{"formula": "Mg3CuAg2", "sg": "P4/mmm, #123", "case": "on the lattice of Mg3AuAg2", "xc": "HSE06", "average DOS within approximately ±0.2 eV of the Fermi level [states/eV per atom]": 0.280}
{"formula": "PdPt2Sb2", "sg": "R-3m, #166", "xc": "HSE06", "softest optical mode frequency at q = 0 (negative if unstable) [cm-1]": 69.14}
{"formula": "Sb2S3", "sg": "Fdd2, #43", "xc": "TPSS", "atomic volume [Å3/atom]": 30, "measured": "Sb2S3 (Pnma): volume 24.36 Å³/atom (diffraction)"}
{"formula": "W4PdSi5", "sg": "P4/mmm, #123", "xc": "LDA", "average DOS within approximately ±0.2 eV of the Fermi level [states/eV per atom]": 0.686}